DFT results

formula & symmetry & lab value & method & result \\
\hline
tetragonal Hg$_{2}$SnSiBi$_{4}$ & I-4 & - & MS0 & density of states within about 0.4 eV of the Fermi energy 0.212 states/eV per atom \\
orthorhombic Cu$_{2}$AgKBr$_{4}$ & I222 & - & vdW-DF3-opt2 & formation enthalpy -0.81 eV/atom \\
TaWPd6 & Cmmm & - & MS2 & calculated band gap E$_{g}$ 0.00 eV \\
triclinic RuP$_{4}$ & - & volume 15.44 Å³/atom (diffraction) & CAM-B3LYP & mean atomic volume 15.7 Å³ per atom \\
orthorhombic SnMo$_{5}$ & Cmmm & - & PBEsol+DMFT & largest long-lived d-shell local moment in the paramagnetic state 0.155 μ_B; instantaneous d-shell moment (maximum over sites) 1.778 μ_B; m*/m$_{band}$ 1.140 \\
AlB2-type CaSi$_{2}$ & P6/mmm & - & r²SCAN & density of states within about 0.2 eV of the Fermi energy 0.490 states/eV per atom; mean Fermi velocity ⟨v$_{F}$⟩ 6.979 10⁵ m/s \\
hexagonal SrO & P6$_{3}$/mmc & SrO (Fm-3m): static permittivity 13 & r2SCAN+D3(BJ) & static dielectric constant ε$_{0}$ 13.0 \\
orthorhombic CuAuNi$_{2}$ & Cmmm & - & LDA & formation enthalpy 0.10 eV/atom \\